1. MgCu3Ga2 (space group P63/mmc), (10-10) surface, 3.6 Å film: r2SCAN meta-GGA (remark: doubtful) density of states within about 0.2 eV of the Fermi level 0.361 states/eV per atom
2. hexagonal NbMoSi (space group P-62m): AM05 density of states within about 0.4 eV of the Fermi level 0.434 states/eV per atom
3. monoclinic Ca5MgS6 (space group C2/m), (010) face, d_slab = 17.7 Å: HSE12s ionization energy 4.97 eV
4. CsCl-type CoGa, Au_Co defect, 1/16 substitution: PET-OMat-S (machine-learned potential) substitution energy 1.36 eV
5. tetragonal Y2PdGa (space group P4/mmm), (110) face, d_slab = 7.4 Å: GGA-PBEsol (remark: doubtful) density of states within about 0.2 eV of the Fermi level 0.889 states/eV per atom
6. trigonal WVS2Se2 (space group P3m1), neutral v_Se defect (site 2 of 4), 36-atom supercell: HSE06+D3(BJ) density of states within about 0.4 eV of the Fermi level 0.065 states/eV per atom, spin polarisation near the Fermi level 34.05 %, net spin moment of the cell 6.066 μB, largest spin moment on one atom 1.138 μB
7. Ca2Al2Se5 (space group P-3m1), Ge substituting for Al, 1 in 8: r²SCAN+D3(BJ) lattice constant a 4.025 Å, lattice constant c 16.60 Å, mean distance from the doped site to its 4 nearest neighbours 2.560 Å, change in volume per atom 0.948 %
8. tetragonal Ti5Fe4Ga (space group P4/mmm): SevenNet-0 (machine-learned potential) volume 13.6 Å³/atom
9. trigonal ZrTi2SnS8 (space group P3m1), Se_S defect (site 2 of 8), 1/24 substitution: optB88-vdW calculated widest gap near the Fermi level 0.352 eV, calculated gap between filled and empty levels 0.352 eV
10. tetragonal Hf4FePt (space group P4/mcc), Ni_Fe defect, 1/4 substitution: r2SCAN meta-GGA substitution energy -0.82 eV
11. monoclinic BaAg2SiSTe3 (space group Cm), B_Si defect, 1/4 substitution: optB88-vdW calculated widest gap near the Fermi level 0.440 eV, calculated gap between filled and empty levels 0.000 eV
12. AuAg5 (space group P-62m), Pd substituting for Ag (next to 9 Ag and 3 Au), 1 in 30: r2SCAN meta-GGA density of states within about 0.4 eV of the Fermi level 0.256 states/eV per atom
13. cubic MnCu2Ga (space group Fm-3m): GGA-PBEsol lowest optical phonon at the zone centre (negative if imaginary) 155.3 cm⁻¹
14. cubic Y2ZnAl (space group Fm-3m), (110) face, d_slab = 7.5 Å: HISS calculated band gap 0.00 eV
15. monoclinic Tl2WCl4Br2 (space group C2/m): HSEsol (remark: doubtful: the run may have ended in a false, metastable or unconverged electronic or spin state) density of states within about 0.2 eV of the Fermi level 0.710 states/eV per atom
16. tetragonal V8W (space group I4/mmm), Nb_V defect (14-fold site), 1/24 substitution: WC (remark: doubtful: it includes the strain energy of another functional's geometry) substitution energy 0.23 eV
17. Ruddlesden-Popper Ba2SnO4 (space group I4/mmm), vanadium substitutional on Sn, 1/5 substitution: r2SCAN meta-GGA net spin moment of the cell 1 μB, largest spin moment on one atom 0.855 μB
18. Hf3B2Bi (space group P63/mmc), neutral Hf interstitial, 36-atom cell: r2SCAN meta-GGA largest shift of a host atom 0.943 Å
19. double perovskite Sr2IrCuO6, (100) face, d_slab = 5.3 Å: DFT-LDA (remark: not the ground state; doubtful) work function 4.81 eV
20. cubic MnNiSn (space group F-43m), (110) face, d_slab = 6.1 Å: HSE06 hybrid DFT (remark: doubtful: it includes the strain energy of another functional's geometry) surface energy 1.18 J/m2
21. tetragonal MnNiZn6 (space group P4/mmm), Cu_Ni defect, 1/4 substitution: GGA-PBEsol (remark: doubtful) net spin moment of the cell 11.39 μB
22. triclinic ordered In0.5Al0.5Se (space group P-1), (100) face, d_slab = 9.9 Å: HSE06 hybrid DFT calculated band gap 1.69 eV
23. trigonal HgBiAs (space group P3m1), (11-20) face, d_slab = 10.2 Å: DFT-LDA ionization energy 4.61 eV
24. monoclinic MgPbBr4 (space group P2/m), isolated sheet, 1-layer slab: HISS calculated smallest direct gap 4.936 eV, hole mass (harmonic mean over directions) 0.771 m_e
25. CsCl-type CoSi (space group Pm-3m), Cd_Co defect, 1/16 substitution: r2SCAN meta-GGA density of states within about 0.4 eV of the Fermi level 0.510 states/eV per atom, spin polarisation near the Fermi level -55.26 %, net spin moment of the cell 12.09 μB, largest spin moment on one atom 0.949 μB
26. tetragonal Hf2Pt9Ga (space group P4/mmm), neutral Ga_Pt defect (site 2 of 4), 24-atom supercell, elemental reference states: r2SCAN meta-GGA defect formation energy 1.06 eV
27. RuCo4Al5, (101)-oriented slab, ~11 Å thick ({510} of the parent cubic lattice), outermost Al replaced by Ge: r2SCAN meta-GGA (remark: doubtful) work function 4.28 eV
28. monoclinic In6PAs2Sb3 (space group Cm): optB86b-vdW calculated gap between filled and empty levels 0.000 eV
29. tetragonal LiScF4 (space group I4_1/a), (001) face, d_slab = 12.5 Å: HSE12s ionization energy 11.40 eV
30. tetragonal Zn2GaPN4 (space group I-4), (100) face, d_slab = 11.1 Å: GGA-PBEsol electron affinity 5.40 eV
31. orthorhombic ordered Mg0.25Zn0.75O (space group Cmcm), (010) face, d_slab = 7.8 Å: HSE12s calculated smallest direct gap 0.781 eV; vs observed: Mg0.25Zn0.75O (alloy, P63mc): band gap 3.83 eV (film, optical absorption)
32. rock-salt HfC, Re_Hf defect, 1/16 substitution: vdW-DF-C09 density of states within about 0.4 eV of the Fermi level 0.270 states/eV per atom